DFT results

MgCd5S3Te3 (Pm) (+1.2% biaxial strain in the (001) plane) was studied in WC, where its calculated energy band gap equals 0.61 eV.

Within r2SCAN, a two-dimensional structure of ZrPtSe2Te2 (biaxial in-plane strain ε = +3%) is found to have a calculated energy band gap of 0.65 eV.

titanium tantalum vanadium carbide (Ti4Ta3VC8) (C2/m) was studied in WC, where its calculated energy band gap equals 0.00 eV.

AlInGa4P4As2 (Cm) ((100)-plane biaxial strain: -2%) was studied in PBEsol, where its calculated energy band gap equals 1.15 eV.

magnesium zinc oxide (Mg2ZnO3) (P-3m1) (under biaxial strain of +1.5% in the (0001) plane, other dimensions fixed) was studied in LDA, where its calculated energy band gap equals 2.95 eV.

Within TPSS, HfWS3Se (P3m1) (using the ReWS3Se cell parameters) is found to have a calculated energy band gap of 0.00 eV.

Within HSEsol, YTaO4 (yttrium orthotantalate) (P-4m2) (at 4 GPa) is found to have a calculated energy band gap of 3.86 eV. As measured, YTaO4 (P2/c) has an optical gap of 5.1 eV (at an unstated temperature, from absorption and luminescence, on a powder).

Al3P2As (P3m1) (ε_[0001] = -0.5%, uniaxial) was studied in HSE06@PBE, where its calculated energy band gap equals 2.05 eV.

HfZrO4 (Pc) was studied in HSE06@PBE, where its calculated energy band gap equals 6.02 eV.

Zn2Hg4S3Te3 (P3m1) was studied in PBE, where its calculated energy band gap equals 0.00 eV.

Within PBE, lithium tantalum niobium oxide (Li2TaNbO6) (C2) (ε_[010] = -0.5%, uniaxial) is found to have a calculated energy band gap of 3.83 eV.

Li2Be2CTe (P4mm) (at 10 GPa) was studied in r2SCAN+D3(BJ), where its calculated energy band gap equals 0.00 eV.

Within TPSS, RbNaH2 (P4/mmm) is found to have a calculated energy band gap of 2.43 eV.

Within GW (G₀W₀@PBEsol), HInO2 (Pmn21) is found to have a calculated energy band gap of 3.39 eV. Experiment gives it an optical gap of 3.7 eV (at an unstated temperature, by diffuse reflectance, on a powder).

titanium tin nitride (Ti5SnN6) (C2/m) was studied in LDA, where its calculated energy band gap equals 0.00 eV.

Within HSE06@PBE, ordered Ga0.2Al0.8Sb (Imm2) (under biaxial strain of -2.25% in the (010) plane, other dimensions fixed) is found to have a calculated energy band gap of 1.46 eV. Measurements on Ga0.2Al0.8Sb (alloy, F-43m) find a band gap of 1.49 eV (300 K, cast ingot, p-type 8.6e17 to 2.8e18 cm-3, optical).